Computed values

According to HISS, hexagonal dimanganese nitride in P6<sub>3</sub>/mmc has a computed E<sub>g</sub> of 0.00 eV.

According to HSE, MgZn4S3Te2 in R3m has a computed E<sub>g</sub> of 1.30 eV.

At the HSE06+D3(BJ) level, triclinic C<sub>8</sub>H<sub>22</sub>N<sub>2</sub>O<sub>20</sub> in P-1 shows a computed E<sub>g</sub> of 4.86 eV. Experimentally, C8H22N2O20 (P-1) has an optical gap of 4.01 eV.

At the DFT-LDA level, monoclinic SiH<sub>2</sub>F<sub>2</sub> in C2/c shows a computed E<sub>g</sub> of 5.94 eV.

At the HSE level, trigonal W<sub>2</sub>MoSiC<sub>4</sub> in P3m1 shows a computed E<sub>g</sub> of 0.00 eV.

At the GGA-PBEsol level, monoclinic MgLaIrGe<sub>2</sub> (magnesium lanthanum iridium germanide) in C2 shows a computed E<sub>g</sub> of 0.00 eV.

At the DD-r2SCANH level, monoclinic Sc<sub>2</sub>Ga<sub>4</sub>AlInO<sub>12</sub> in C2 (+1% [100] uniaxial strain) shows a computed E<sub>g</sub> of 5.55 eV.

At the DFT-LDA level, orthorhombic Mn<sub>3</sub>B (manganese boride) in Pnma (remark: doubtful) shows a computed E<sub>g</sub> of 0.00 eV.